crystal, symmetry, case, functional, remark, result, measured
Mo6SbS8, R-3, -, r2SCAN, -, a-axis length of the hexagonal cell 9.252 Å; lattice parameter c (hexagonal setting) 11.223 Å, -
wurtzite AlN with Be on 25% of the cation sites and Hf on 25% of the cation sites, -, "stress-free, one quasi-random Al24Be12Hf12N48 cell", r2SCAN, not checked against measurements, cell parameter a 3.220 Å; unit-cell parameter c 4.836 Å, -
rocksalt-structured MgO/BeO superlattice with (001) interfaces, -, "4 and 2 cation planes in turn, stress-free, space group Pmn21, pseudocubic axes a ≤ b", r2SCAN+rVV10, not checked against measurements; the rock-salt cell is probably only metastable, "lattice parameter along the a axis 4.240 Å; lattice constant b 4.240 Å; c-axis length 3.781 Å; V per formula unit 16.98 Å³; max(abs(α − 90°), abs(β − 90°), abs(γ − 90°)) 2.1 °", -
perovskite SrTiO3 with 1 Hf for Ti in 4 formula units, -, "(001) film clamped to the lattice of SrRuO3, space group P4, pseudocubic axes a ≤ b", r2SCAN+rVV10, not checked against measurements; functionals give different space groups; for one orientation of the dopants, lattice parameter along the a axis 3.910 Å; lattice constant b 3.910 Å; c-axis length 4.001 Å; V per formula unit 61.15 Å³; average bond angle at anions shared by neighboring octahedra 169.9 °, -
"h-BN-like Al0.75Sc0.25N with 8.33% B substitution on the cation sublattice, layers constrained to be planar", -, "+3% biaxial strain relative to the wurtzite phase's (0001) plane, one Al32Sc12B4N48 SQS cell", r2SCAN+rVV10, not checked against measurements, cell parameter a 3.302 Å; unit-cell parameter c 4.404 Å, -
"polar orthorhombic (Pca21) HfO2 with Y on 12.5% of the cation sites, Ti on 6.25% of the cation sites and compensating vacancies on 3.12% of the O sites", -, "stress-free, one quasi-random Hf26Y4Ti2O62 cell", PBEsol, not checked against measurements; the polar phase is strongly distorted, cell parameter a 5.197 Å; b 5.066 Å; unit-cell parameter c 5.077 Å, -
wurtzite Al0.67Sc0.33N with 12.5% Gd on the cation sublattice, -, "stress-free, Al26Sc16Gd6N48 SQS supercell, one configuration", r2SCAN+rVV10, not checked against measurements, cell parameter a 3.367 Å; unit-cell parameter c 5.041 Å, -
bulk rock-salt TaC, -, fully relaxed cell, r2SCAN+rVV10, not checked against measurements, lattice constant a 4.454 Å, -
silicon (Si), "Fd-3m, no. 227", at a constant hydrostatic pressure of 8 GPa, PBEsol, -, unit-cell edge length a 5.305 Å, -
wurtzite AlN with Sb on 33.3% of the cation sites, -, "stress-free, one quasi-random Al32Sb16N48 cell", LDA, not checked against measurements, cell parameter a 3.250 Å; unit-cell parameter c 5.298 Å, -
"indium-doped zinc blende Al0.67Sc0.33N, 4.17 at.% on the cation sublattice", -, "stress-free, Al30Sc16In2N48 SQS supercell, one configuration", LDA, not checked against measurements, cell parameter a 4.519 Å, -
"lutetium-doped zinc blende GaN, 41.7 at.% on the cation sublattice", -, "stress-free, Ga28Lu20N48 SQS supercell, one configuration", PBEsol, not checked against measurements, cell parameter a 4.741 Å, -
a (001) superlattice of anatase TiO2 and ZrO2, -, "2 and 2 cation planes in turn, stress-free, space group P21/m, the ideal anatase cell's axes a ≤ b", PBEsol, not checked against measurements, "lattice parameter along the a axis 3.845 Å; lattice constant b 3.917 Å; c-axis length 10.114 Å; V per formula unit 38.03 Å³; max(abs(α − 90°), abs(β − 90°), abs(γ − 90°)) 2.9 °", -
Al2Y, "Fd-3m, no. 227", -, PBEsol, -, unit-cell edge length a 7.8065 Å, a = 7.864 Å (X-ray diffraction)
polar orthorhombic (Pca21) ZrO2 with Nb on 6.25% of the cation sites and N on 3.12% of the anion sites, -, "stress-free, one quasi-random Zr30Nb2O62N2 cell", r2SCAN+rVV10, not checked against measurements, cell parameter a 5.270 Å; b 5.050 Å; unit-cell parameter c 5.080 Å, -
"Be,O-codoped wurtzite Al0.75Sc0.25N with 4.17% of the cation sites occupied by Be and 4.17% of the anion sites by O", -, "stress-free, Al34Sc12Be2N46O2 SQS supercell, one configuration", r2SCAN, not checked against measurements, cell parameter a 3.224 Å; unit-cell parameter c 4.981 Å, -